DFT results

Within PBEsol, In3GaP3Sb (space group R3m) (on the lattice of In3GaAs3Sb) (remark: without LO-TO splitting) is found to have a highest-frequency Γ mode without LO–TO splitting of 314 cm-1. Within PET-OMAD-S (machine-learned potential), half-Heusler LiAlGe (remark: without LO-TO splitting) is found to have a highest-frequency Γ mode without LO–TO splitting of 332 cm-1. Within PBEsol, ZnCd3STe3 (space group R3m, No. 160) (remark: without LO-TO splitting) is found to have a highest-frequency Γ mode without LO–TO splitting of 268 cm-1. Fe7Pd (space group Im-3m, No. 229) was studied in r²SCAN (remark: without LO-TO splitting), where its highest-frequency Γ mode without LO–TO splitting equals 307 cm-1. Ge3SnTe4 (space group R-3m) was studied in r²SCAN (remark: without LO-TO splitting), where its highest-frequency Γ mode without LO–TO splitting equals 155 cm-1. Within Stillinger-Weber (force field), Zn2Hg4Se5Te (space group P3m1, No. 156) ((10-10) biaxial strain, ε_∥ = +3%, ε_⊥ = 0) (remark: without LO-TO splitting) is found to have a highest-frequency Γ mode without LO–TO splitting of 293 cm-1. Within PBEsol, orthorhombic tridymite (silica) (space group C2221, No. 20) (-0.5% (001) biaxial strain) (remark: without LO-TO splitting) is found to have a highest-frequency Γ mode without LO–TO splitting of 1234 cm-1. As measured, unstrained SiO2 (rutile (stishovite), P42/mnm) has a highest zone-centre phonon of 967 cm⁻¹ (Raman scattering). Within MACE-MPA-0 (machine-learned potential), CrNi5 (space group Cmmm, No. 65) (remark: without LO-TO splitting) is found to have a highest-frequency Γ mode without LO–TO splitting of 260 cm-1. Cd2HgZnS4 (space group R3m) (+1% uniaxial strain along [1-100]) was studied in PET-OMat-S (machine-learned potential) (remark: without LO-TO splitting), where its highest-frequency Γ mode without LO–TO splitting equals 302 cm-1. MgCN2 (space group P63/mmc) was studied in r²SCAN (remark: without LO-TO splitting), where its highest-frequency Γ mode without LO–TO splitting equals 2316 cm-1. InAl4AsSb4 (space group R3m, No. 160) (uniaxial strain ∥ [11-20]: -1.5%) was studied in r²SCAN (remark: without LO-TO splitting), where its highest-frequency Γ mode without LO–TO splitting equals 356 cm-1. Sr2ZrSnO6 (space group Pm, No. 6) was studied in SevenNet-0 (machine-learned potential) (remark: without LO-TO splitting), where its highest-frequency Γ mode without LO–TO splitting equals 719 cm-1. TaAg2Ga3 (space group P4mm, No. 99) was studied in MACE-MPA-0 (machine-learned potential) (remark: without LO-TO splitting), where its highest-frequency Γ mode without LO–TO splitting equals 162 cm-1. Ta3W2Ru (space group P4/mmm) was studied in r²SCAN (remark: without LO-TO splitting), where its highest-frequency Γ mode without LO–TO splitting equals 221 cm-1. Mg2STe (space group R3m, No. 160) was studied in MACE-MPA-0 (machine-learned potential) (remark: without LO-TO splitting), where its highest-frequency Γ mode without LO–TO splitting equals 350 cm-1. TaNi (space group P4/nmm, No. 129) (+0.75% (001) biaxial strain) was studied in HSE06 (remark: without LO-TO splitting), where its highest-frequency Γ mode without LO–TO splitting equals 230 cm-1.